Task: estimate the r2SCAN result for brittle cleavage along a (111) sheet of Li solutes occupying Cu lattice sites in cubic Cu in Fm3̄m, #225 (Li at the cleaved surface after relaxation, Li areal density 4.52 nm⁻², i.e. 1 per 4 in-plane primitive cells, uncharged cell, interlayer spacing 2.06 Å at the cut).
Answer: WF (of the face with Li) 3.92 eV

Q: What does RPBE//rev-vdW-DF2 give for a hexagonal Ti₅Si₃(101̄0) slab in P6₃/mcm, #193 (outer planes as cut: Ti2/Ti2/Si2/Si2 at depths of 0.0/0.5/0.9/2.3 Å) (remark: not checked against measurements)?
A: The WF is 3.49 eV.
Experiment gives Ti5Si3 (P63/mcm) a work function of 3.71 eV.

Task: estimate the r²SCAN+rVV10//rev-vdW-DF2 result for a tetragonal Al₃Ta(213) slab in I4/mmm, #139 (outer planes as cut: Ta/Al/Al/Al at depths of 0.0/0.4/0.7/1.1 Å, axes: 3.8 × 3.8 × 8.6 Å) (remark: not checked against measurements).
Answer: WF 3.96 eV
Measurements on Al3Ta (phase not stated) find a work function of 3 eV (1500 K, approximate).

Task: estimate the optB88-vdW//rev-vdW-DF2 result for an orthorhombic ZrSi₂(110) slab in Cmcm, #63 (outer planes as cut: Si/Si/Si/Zr at depths of 0.0/0.4/1.1/1.6 Å, axes: 3.7 × 14.8 × 3.7 Å) (remark: not checked against measurements).
Answer: WF 5.09 eV
As measured, ZrSi2 (Cmcm) has a work function of 3.9 eV (approximate mid-value of reported values).

Task: estimate the r²SCAN on r²SCAN+rVV10 geometries result for bare TaC(100).
Answer: WF 3.52 eV

Q: What does optB88-vdW//rev-vdW-DF2 give for the (102) surface of NiSi in Pnma (outer planes as cut: Ni/Ni/Si/Ni at depths of 0.0/0.6/1.2/1.3 Å, axes: 5.2 × 3.4 × 5.6 Å) (remark: not checked against measurements)?
A: The WF is 4.41 eV.
Measurements on NiSi (Pnma) find a work function of 4.82 eV.

Q: What does PBEsol give for Ru(0001) covered by one pseudomorphic Co monolayer (remark: the added element's arrangement is assumed)?
A: The WF is 4.76 eV.

Q: What does r2SCAN give for a tetragonal TiAl₃(110) slab in I4/mmm, #139 (D022 structure, 16.2 Å slab, relaxed in the 1×1 cell, cut between atomic planes 1.35 Å apart, with Al outermost on one side and Ti and Al on the other) (remark: may depend on the slab's thickness; r2SCAN probably overstates the clean faces' magnetism)?
A: The WF (on the side cut with Al outermost) is 4.26 eV and the WF (on the side cut with Ti and Al outermost) is 4.46 eV.

Q: What does rev-vdW-DF2 give for an orthorhombic IrSi(011) slab in Pnma, #62 (outer planes as cut: Si2/Ir2/Ir2/Si2 at depths of 0.0/0.8/1.1/1.8 Å, axes: 5.6 × 3.3 × 6.3 Å) (remark: not checked against measurements)?
A: The WF is 4.97 eV.
Experimentally, IrSi (Pnma) has a work function of 5.08 eV (photoemission in UHV).

Q: What does RPBE give for single-crystal tungsten with (110) surface orientation?
A: The WF is 4.67 eV.

Q: What does rev-vdW-DF2 give for a tetragonal ZrAl₃(101) slab in I4/mmm, #139 (outer planes as cut: Al/Zr/Al/Zr at depths of 0.0/0.5/1.0/1.4 Å, axes: 4.0 × 4.0 × 17.3 Å) (remark: not checked against measurements)?
A: The WF is 4.32 eV.
Experiment gives ZrAl3 (phase not stated) a work function of 3.31 eV (1400 K, approximate).

Q: What does rev-vdW-DF2 give for a tetragonal Pt₂Si(110) slab in I4/mmm, #139 (outer planes as cut: Pt2/Si/Pt2/Si at depths of 0.0/1.4/2.8/4.2 Å, axes: 4.0 × 4.0 × 6.0 Å) (remark: not checked against measurements)?
A: The WF is 5.58 eV.
Experimentally, Pt2Si (I4/mmm) has a work function of 5.6 eV.